DFT results

Calculations on a (11-20)-oriented MgYAlGe2 surface in P3m1 (film 8.5 angstroms in thickness) with hybrid DFT (HSE06) yield a calculated bandgap of 0.44 eV.
With hybrid DFT (HSE06), we obtain for K4Li3AgTi2S8 in P1 a calculated bandgap of 1.25 eV.
Calculations on SnPb2P2Se6 in P3 with DFT (r2SCAN) yield a calculated bandgap of 0.63 eV.
With r2SCAN+D3(BJ), we obtain for a freestanding sheet of ScAlCl6 in R3 (number of layers: 1) a calculated bandgap of 4.38 eV.
With DFT (LDA), we obtain for a (110)-oriented CsCl-type potassium fluoride surface (film 13.5 angstroms in thickness) a calculated bandgap of 4.89 eV. Measurements on bulk KF (rocksalt, Fm-3m) find a band gap of 10.7 eV.
Calculations on a (001)-oriented IrPdSi2 surface in P21/m (film 12.1 angstroms in thickness) with hybrid DFT (HSE06) yield a calculated bandgap of 0.00 eV.
Calculations on a film, in (110) orientation, of PdCuZnAl (thickness ≈ 11 Å, In substituted for the outermost Al) with HSEsol yield a calculated bandgap of 0.00 eV.
Calculations on a (100)-oriented FrLiZnPo2 surface in I-4m2 (film 4.6 angstroms in thickness) with SG4 yield a calculated bandgap of 1.31 eV.
With DFT-PBEsol, we obtain for a (100)-oriented BaIrSnGe surface in P4/nmm (film 4.2 angstroms in thickness) a calculated bandgap of 0.00 eV.
Calculations on the (110) face of cadmium polonide (CdPo) in F-43m (film 14.2 angstroms in thickness) with DFT (r2SCAN) yield a calculated bandgap of 0.78 eV.
Calculations on a (010)-oriented ScHfAg surface in Pnma (film 9.5 angstroms in thickness) with hybrid DFT (HSE06) yield a calculated bandgap of 0.00 eV.
With DFT (r2SCAN), we obtain for a (010)-oriented Li2TeS3 surface in P21/c (film 17.0 angstroms in thickness) a calculated bandgap of 0.96 eV. Experimentally, bulk Li2TeS3 (P21/c) has a band gap of 1.95 eV (powder, diffuse reflectance).